Computed values

SnWS2Se2 (#156), on the lattice of SnGeS2Se2 by r2SCAN → density of states N(E) averaged over approximately E_F ± 0.2 eV 0.295 states/eV per atom
In4GaSb5 (#160) by PBE (remark: doubtful) → density of states N(E) averaged over approximately E_F ± 0.2 eV 0.031 states/eV per atom
Hg5STe4 (R3m), on the lattice of Cd5STe4 by PBE (remark: doubtful) → density of states N(E) averaged over approximately E_F ± 0.2 eV 0.056 states/eV per atom
TaReS2Se2 (#156) by vdW-DF-C09 → density of states N(E) averaged over approximately E_F ± 0.2 eV 0.735 states/eV per atom, spin polarization near the Fermi level 4.43 %, maximum local spin moment 0.133 Bohr magnetons
CrMoN2 (P-3m1) by LDA → density of states N(E) averaged over approximately E_F ± 0.2 eV 0.649 states/eV per atom, average electron speed at the Fermi level 4.512 10⁵ m/s
K2TaBiO6 (#38) by LDA (remark: doubtful) → density of states N(E) averaged over approximately E_F ± 0.2 eV 0.191 states/eV per atom
Gd2MnAlO6 (R-3) by r2SCAN → density of states N(E) averaged over approximately E_F ± 0.2 eV 0.357 states/eV per atom, spin polarization near the Fermi level 100 %, maximum local spin moment 6.765 Bohr magnetons
WMoN2 (#194) by optB88-vdW → density of states N(E) averaged over approximately E_F ± 0.2 eV 0.359 states/eV per atom
ZrSiGe2 (#160) by PBEsol (remark: doubtful) → density of states N(E) averaged over approximately E_F ± 0.2 eV 0.306 states/eV per atom
MnFePd3Ni3 (P4mm), -0.5% biaxial strain in the (001) plane by PBE → density of states N(E) averaged over approximately E_F ± 0.2 eV 0.679 states/eV per atom, spin polarization near the Fermi level -37.26 %, maximum local spin moment 3.671 Bohr magnetons
ferric oxide (Fe2O3) (#167) by PBE → density of states N(E) averaged over approximately E_F ± 0.2 eV 0.785 states/eV per atom, spin polarization near the Fermi level -98.66 %, maximum local spin moment 0.864 Bohr magnetons [experiment: ordered moment 4.9 μB (α, for Fe)]
famatinite-type Cu3AsSe4 by r2SCAN → density of states N(E) averaged over approximately E_F ± 0.2 eV 0.342 states/eV per atom
HfNb3Si3Ge (#6), +1% uniaxial strain along [010], other dimensions held by PBEsol → density of states N(E) averaged over approximately E_F ± 0.2 eV 0.561 states/eV per atom, strain energy 1.382 meV atom⁻¹, uniaxial stress (tension positive) 2.626 GPa
CoRhNiAl3 (#99), on the lattice of IrRhNiAl3 by BLYP → density of states N(E) averaged over approximately E_F ± 0.2 eV 0.448 states/eV per atom, spin polarization near the Fermi level 10.93 %, maximum local spin moment 0.519 Bohr magnetons
SrAg4AsSb (#160), -2.4% uniaxial strain along [0001], other dimensions held by PBEsol → density of states N(E) averaged over approximately E_F ± 0.2 eV 0.148 states/eV per atom, strain energy 3.498 meV atom⁻¹, uniaxial stress (tension positive) -2.202 GPa
Ti2S3Te (#156) by PBE+D3(BJ) → density of states N(E) averaged over approximately E_F ± 0.2 eV 0.646 states/eV per atom
gold (Au) (#225) by PBE+D3 → density of states N(E) averaged over approximately E_F ± 0.2 eV 0.286 states/eV per atom, average electron speed at the Fermi level 13.30 10⁵ m/s, modulus of rigidity (Hill average) 19.31 GPa, Young's modulus E in the Hill approximation 55.68 GPa, Voigt-Reuss-Hill Poisson ratio ν_VRH 0.442, longitudinal acoustic velocity (polycrystalline average) 3.110 km/s [experiment: shear modulus 27.8 GPa (298 K), Young's modulus 79 GPa (fcc), Poisson's ratio 0.42, longitudinal speed of sound 3.24 km/s (approximate)]
Y2MoN2O2 (P-6m2), at 2.5 GPa by r2SCAN → density of states N(E) averaged over approximately E_F ± 0.2 eV 0.168 states/eV per atom, maximum local spin moment 0.631 Bohr magnetons
WTi3Si3Ge (#6) by PBE → density of states N(E) averaged over approximately E_F ± 0.2 eV 0.524 states/eV per atom
CoCuAl5 (#8) by BLYP → density of states N(E) averaged over approximately E_F ± 0.2 eV 0.357 states/eV per atom
LiPtAuGa (#216) by LDA → density of states N(E) averaged over approximately E_F ± 0.2 eV 0.320 states/eV per atom, average electron speed at the Fermi level 10.25 10⁵ m/s
Zr2NbO6 (P-3m1), +3% biaxial strain in the (0001) plane by LAK → density of states N(E) averaged over approximately E_F ± 0.2 eV 0.663 states/eV per atom
Mn3FeNi4 (#123), +2% biaxial strain in the (001) plane, other dimensions held by PBEsol (remark: doubtful) → density of states N(E) averaged over approximately E_F ± 0.2 eV 0.761 states/eV per atom, spin polarization near the Fermi level -57.48 %, strain energy 9.495 meV atom⁻¹
PbSn (#13) by LDA (VWN) → density of states N(E) averaged over approximately E_F ± 0.2 eV 0.589 states/eV per atom, average electron speed at the Fermi level 9.429 10⁵ m/s
GeSi7 (#146), +2.25% shear strain between [1-100] and [0001] by PBEsol → density of states N(E) averaged over approximately E_F ± 0.2 eV 0.129 states/eV per atom, strain energy 1.774 meV atom⁻¹, shear stress τ 1.357 GPa
NbMoN2 (#164) by revTPSS → density of states N(E) averaged over approximately E_F ± 0.2 eV 0.404 states/eV per atom, average electron speed at the Fermi level 5.919 10⁵ m/s
ZrTa3Si4 (#25) by PBE → density of states N(E) averaged over approximately E_F ± 0.2 eV 0.441 states/eV per atom
GaAlNAs (#160) by r2SCAN → density of states N(E) averaged over approximately E_F ± 0.2 eV 0.113 states/eV per atom
Al2Rh (#123), +6.75% shear strain between [100] and [001] by RPBE → density of states N(E) averaged over approximately E_F ± 0.2 eV 0.429 states/eV per atom, average electron speed at the Fermi level 6.954 10⁵ m/s, strain energy 13.16 meV atom⁻¹, shear stress τ 3.649 GPa
SnTiS2Se2 (#10) by r2SCAN+rVV10 → density of states N(E) averaged over approximately E_F ± 0.2 eV 0.195 states/eV per atom
IrSn4 (Ccce) by PW91 (remark: doubtful) → density of states N(E) averaged over approximately E_F ± 0.2 eV 0.445 states/eV per atom
full-Heusler CrCo2Al, +1.6% biaxial strain in the (001) plane by PBEsol → density of states N(E) averaged over approximately E_F ± 0.2 eV 0.978 states/eV per atom, average electron speed at the Fermi level 1.247 10⁵ m/s, spin polarization near the Fermi level 99.28 %, maximum local spin moment 1.526 Bohr magnetons, strain energy 4.173 meV atom⁻¹, average in-plane stress (tensile positive) 3.611 GPa